HSE06 predicts that PrAlO3 (space group R-3c) has an isotropic shear modulus of 125 GPa, an isotropic Young's modulus of 311 GPa, an isotropic Poisson's ratio of 0.246, an elastic constant C11 of 371 GPa, an elastic constant C12 of 136 GPa and an elastic constant C13 of 98.4 GPa.
Experiment gives W (Im-3m) a shear modulus of 163.7 GPa (single crystal, 0 K, Hill average of ultrasonic pulse-echo single-crystal constants), a Young's modulus of 400 GPa (wire), a Poisson's ratio of 0.29 (bcc), a C11 of 501 GPa (bcc) and a C12 of 206 GPa (single crystal). r2SCANh predicts that bcc W has an isotropic shear modulus of 178 GPa, an isotropic Young's modulus of 453 GPa, an isotropic Poisson's ratio of 0.274, an elastic constant C11 of 588 GPa, an elastic constant C12 of 207 GPa and an elastic constant C13 of 207 GPa.
SCAN gives helvite (Be₃Mn₄Si₃O₁₂S) an isotropic shear modulus of 46.2 GPa, an isotropic Young's modulus of 123 GPa, an isotropic Poisson's ratio of 0.334, an elastic constant C11 of 171 GPa, an elastic constant C12 of 100 GPa and an elastic constant C13 of 100 GPa.
In experiments on LuNi2B2C (I4/mmm), the C11 is 293.9 GPa (77 K, ultrasonic phase method) and the C12 is 163.4 GPa (77 K, ultrasonic phase method). LAK gives tetragonal LuNi₂B₂C (space group I4/mmm) an isotropic shear modulus of 83.6 GPa, an isotropic Young's modulus of 219 GPa, an isotropic Poisson's ratio of 0.312, an elastic constant C11 of 292 GPa, an elastic constant C12 of 179 GPa and an elastic constant C13 of 119 GPa.
Experiment gives ZnSb (Pbca) a shear modulus of 30.6 GPa (polycrystal, 295 K, from ultrasonic speeds and density), a Young's modulus of 80.6 GPa (single crystal, 300 K, Hill average of ultrasonic elastic constants) and a Poisson's ratio of 0.253 (single crystal, 300 K, Hill average of ultrasonic elastic constants). RPBE predicts that orthorhombic ZnSb (space group Pbca) has an isotropic shear modulus of 26.0 GPa, an isotropic Young's modulus of 64.6 GPa, an isotropic Poisson's ratio of 0.240, an elastic constant C11 of 70.5 GPa, an elastic constant C12 of 25.7 GPa and an elastic constant C13 of 24.8 GPa.
Experiment gives SrCO3 (Pnma) a shear modulus of 31 GPa (Brillouin scattering). AM05 predicts that aragonite-type SrCO₃ has an isotropic shear modulus of 30.2 GPa, an isotropic Young's modulus of 77.4 GPa, an isotropic Poisson's ratio of 0.279, an elastic constant C11 of 71.5 GPa, an elastic constant C12 of 29.6 GPa and an elastic constant C13 of 38.8 GPa.
rVV10 predicts that chalcopyrite ZnGeAs₂ has an isotropic shear modulus of 34.8 GPa, an isotropic Young's modulus of 86.8 GPa, an isotropic Poisson's ratio of 0.247, an elastic constant C11 of 88.8 GPa, an elastic constant C12 of 41.4 GPa and an elastic constant C13 of 41.8 GPa.
In experiments on Cs2AgBiCl6 (Fm-3m), the C11 is 42.8 GPa (single crystal, 293 K, Brillouin light scattering) and the C12 is 21.2 GPa (single crystal, 293 K, Brillouin light scattering). LDA gives Cs₂AgBiCl₆ double perovskite an isotropic shear modulus of 12.1 GPa, an isotropic Young's modulus of 32.9 GPa, an isotropic Poisson's ratio of 0.355, an elastic constant C11 of 64.6 GPa, an elastic constant C12 of 24.4 GPa and an elastic constant C13 of 24.4 GPa.